Simulation summary

formula	space group	case	theory	remark	result	measured
ordered W0.5Mo0.5S1.75Se0.25	#156	-	PBE+D3(BJ)	-	mean atomic volume 17.6 Å³/atom	-
GeBiInTe4	-	sheet, -1% biaxial strain in its plane	LDA	-	average electron effective mass 0.23 mₑ	-
α-tantalum	-	-	r2SCAN	-	mean atomic volume 18.1 Å³/atom	volume = 18.01 Å³/atom (diffraction)
TiNbRu2	#123	-	AM05	-	mean atomic volume 14.7 Å³/atom	-
TiTaRu2	#225	-	PBE	-	average Fermi velocity 3.400 10⁵ m/s	-
SrRu2Mn2O9	Cmcm	-	PBE+U	-	largest atomic spin magnetic moment 4.250 Bohr magnetons	-
TaNbAl6	C2	-	PBE	-	computed band gap 0.00 eV	-
ordered GaSb0.75As0.25	#215	[001] axis strained uniaxially by -1%	LDA	-	mean atomic volume 26.3 Å³/atom	-
WSe3 (tungsten triselenide)	#191	-	r2SCAN	-	electronic DOS in a window of about ±0.4 eV centered on the Fermi energy 0.656 states/eV per atom; isotropic shear modulus μ (Hill approximation) 32.90 GPa; modulus of elasticity (Hill average) 84.16 GPa; elastic constant C11 129.0 GPa; elastic constant C12 34.14 GPa; elastic constant C13 21.59 GPa	-
SnMgO2	#99	P = 8 GPa	PET-OMAD-S+D3(BJ) (machine-learned potential)	-	mean atomic volume 13.4 Å³/atom	-
BaAgFeAs2	#22	-	PBE	-	mean atomic volume 23.2 Å³/atom	-
PbI2 (lead iodide)	-	ultrathin sheet	PBE0@PBE	-	ionization potential (IP) 7.14 eV	-
RuIr3GeSi3	R3	-	MACE-MPA-0 (machine-learned potential)	-	E_form -0.50 eV atom⁻¹	-
Te4Se5	#1	P1 ordering, 44% unlike pairs	PBEsol	-	mean atomic volume 27.8 Å³/atom	-
ordered Ba0.5Sr0.5HfO3	#160	-	LDA	-	average electron effective mass 0.45 mₑ	-
Mn5NiSnGe	#38	-	TPSS	-	computed band gap 0.00 eV	-
Hf2ZrC3	#139	-	PBEsol	-	mean atomic volume 12.4 Å³/atom	-
PtAs2 (platinum diarsenide)	#164	-	PBE+D3(BJ)	-	mean atomic volume 18.0 Å³/atom	PtAs2 (Pa-3): volume = 17.71 Å³/atom (diffraction)
gallium antimonide-I	-	-	GW (G0W0@PBE)	-	computed band gap 0.99 eV	band gap = 0.72 eV (sphalerite, at Γ)
Ba2La2CdO6	#139	-	LAK	doubtful: it includes the strain energy of another functional's geometry	E_form -2.69 eV atom⁻¹	-
In3GaSe2S2	R3m	-1% biaxial strain in the (0001) plane	LDA	-	hole eff. mass (directional harmonic avg.) 0.205 mₑ	-
Cr2In	I4/mmm	-	LDA	-	frequency of the lowest Γ-point optical mode (negative values denote imaginary frequencies) 162.0 cm^-1	-
GeSc2S2Te2	R3m	-	r2SCAN	-	electronic DOS in a window of about ±0.2 eV centered on the Fermi energy 0.683 states/eV per atom	-
LaYO3 (lanthanum yttrium oxide)	#156	-	optB88-vdW	-	frequency of the lowest Γ-point optical mode (negative values denote imaginary frequencies) 119.3 cm^-1	-
CsCl-type YAu	-	-	LAK	-	computed band gap 0.00 eV	-
Li2TaNbO6	Pmm2	-	MACE-MPA-0 (machine-learned potential)	-	bulk modulus 101 GPa	-
Fe2Co3Ga	P4/mmm	+3% biaxial strain in the (100) plane	PBEsol	-	electronic DOS in a window of about ±0.2 eV centered on the Fermi energy 0.524 states/eV per atom; spin polarisation in the vicinity of the Fermi level -30.04 %; largest atomic spin magnetic moment 2.740 Bohr magnetons; average in-plane stress (tensile positive) 7.263 GPa	-
rutile germanium dioxide	#136	+1% biaxial strain parallel to (001)	revPBE+D3	-	E_strain 1.620 meV per atom; average in-plane stress (tensile positive) 2.486 GPa	-
MgCoGa4	#140	-	PBE	-	magnetization M 0.00 μB/atom	-
ZrTi2PdSi4	#6	[010] axis strained uniaxially by +1.5%	PET-MAD-S 1.6 (machine-learned potential)	-	mean atomic volume 15.9 Å³/atom	-
fcc aluminum	-	-	PBE+D3	-	mean atomic volume 16.0 Å³/atom	volume = 16.41 Å³/atom (diffraction)
rock salt rubidium hydride	-	-	PBE	-	mean atomic volume 27.6 Å³/atom	volume = 27.35 Å³/atom (298 K, diffraction)